Computed values

[PBE] TaNbO5 in Pmc21 (remark: doubtful: it includes the strain energy of another functional's geometry): energy of formation = -2.70 eV per atom
[PBEsol] wurtzite InSb in P63mc, +1% biaxial strain in the (0001) plane: lowest optical phonon at the zone centre (negative if imaginary) = 27.67 cm⁻¹
[PBE] CoGe2PdPt2Si2 in Pm, #6: density of states within about 0.2 eV of the Fermi level = 0.294 states/eV per atom
[PBEsol] NiAgIn in P3m1, +2% uniaxial strain along [1-100], other dimensions held: density of states within about 0.2 eV of the Fermi level = 0.502 states/eV per atom, energy relative to the unstrained cell = 3.684 meV/atom, uniaxial stress, positive in tension = 3.677 GPa
[SevenNet-0+D3(BJ) (machine-learned potential)] niobium(V) oxide (Nb2O5) in Pmmn, #59, (010) in-plane biaxial strain of +1.5%: energy relative to the unstrained cell = 3.815 meV/atom, mean in-plane stress, positive in tension = 2.715 GPa
[PBEsol] HgNa2 in I4/mcm, #140 (remark: doubtful): density of states within about 0.2 eV of the Fermi level = 0.424 states/eV per atom
[LDA (VWN)] Ti2MoVSi4 in Pmm2: density of states within about 0.2 eV of the Fermi level = 0.602 states/eV per atom
[r2SCAN] rock-salt scandium mononitride in Fm-3m, #225: volume = 11.4 Å³ per atom [observed: volume 10.94 Å³/atom (diffraction)]
[GFN1-xTB (tight binding)] wurtzite gallium(III) nitride, under uniaxial strain of -1.2% in the [1-100] direction: energy relative to the unstrained cell = 0.859 meV/atom, uniaxial stress, positive in tension = -1.769 GPa
[PBE] iron(II) selenide (FeSe), free-standing 2D crystal (remark: doubtful): work function = 4.38 eV
[GFN1-xTB (tight binding)] Co2NiRuSi8 in Pmmm, #47, (001) in-plane biaxial strain of +0.75%: volume = 14.7 Å³ per atom
[AM05] Fe4Ni2Pt in R-3m, #166, with the lattice vectors of Fe4CoNi2: density of states within about 0.2 eV of the Fermi level = 1.163 states/eV per atom, spin polarisation near the Fermi level = -68.25 %, largest spin moment on one atom = 2.705 μB
[PET-OMat-S (machine-learned potential)] Co6MgSn6 in P6/mmm, #191: energy of formation = -0.04 eV per atom
[PBEsol] CVZr2 in P63/mmc, #194, with the lattice vectors of Zr2AlC: net moment = 0.32 μB per atom
[AM05] Co2CuNi in I4/mmm, #139: calculated band gap = 0.00 eV
[r2SCAN] SbTiNbO6 in P-1, +0.5% biaxial strain in the (001) plane: longest distance from Ti to its first shell of neighbours = 2.200 Å, strain normal to the (001) plane = -0.352 %
[RPBE+SOC] rock-salt NbC in Fm-3m: volume = 11.4 Å³ per atom [observed: volume 11.16 Å³/atom (diffraction)]
[MACE-MPA-0 (machine-learned potential)] PdPtV6 in Pm-3, #200: volume = 13.8 Å³ per atom
[PBEsol] titanium arsenide (TiAs) in P63/mmc, #194: density of states within about 0.2 eV of the Fermi level = 0.423 states/eV per atom
[MACE-MPA-0 (machine-learned potential)] CuGaO8W2 in P2, #3, (001) in-plane biaxial strain of -1.5%: energy relative to the unstrained cell = 3.432 meV/atom, mean in-plane stress, positive in tension = -3.242 GPa
[PBEsol] aluminium tantalate (AlTaO4) in C2/m, #12, (001) in-plane biaxial strain of -2.4%: lattice constant a = 11.87 Å, lattice constant b = 3.695 Å, lattice constant c = 6.545 Å, density = 6.595 g/cm³, mean distance to the nearest neighbour = 1.840 Å, shortest distance from O to its first shell of neighbours = 1.800 Å [observed: AlTaO4 (C2/m): a = 12.135, b = 3.776, c = 6.449 Å (database entry for the structure in Z. Anorg. Allg. Chem. 596, on the paper's own axes); unstrained AlTaO4 (alumotantite, Pbcn): density 7.47 g/cm³]
[PBEsol] Co2RuSi6 in P-3m1, #164: volume = 13.3 Å³ per atom
[r2SCAN] Ga3Hf3Ti2 in P63/mcm, #193, (0001) in-plane biaxial strain of +1.2%: strain normal to the (0001) plane = -0.583 %
[GFN1-xTB (tight binding)] ordered Ga1.5Al0.5O3 in R3, #146, (0001) in-plane biaxial strain of -1.5%: energy relative to the unstrained cell = 4.497 meV/atom, mean in-plane stress, positive in tension = -4.763 GPa